ErCo2Ge2 (I4/mmm): calculated and measured properties

Net moment
- experiment: 1.6 μB (saturation moment per atom, in a saturating field, in the basal plane, 1.85 K, SQUID magnetisation isotherm)
- calculated, HSE12s: 0.596 μB/atom
- calculated, PBEsol: 0.495 μB/atom
- calculated, HSE06: 0.593 μB/atom
- calculated, r2SCAN: 0.521 μB/atom

Lattice constant c
- experiment: 10.01 Å (powder X-ray diffraction)
- calculated, PBEsol: 10.08 Å

Lattice constant a
- experiment: 3.95 Å (powder X-ray diffraction)
- calculated, PBEsol: 3.885 Å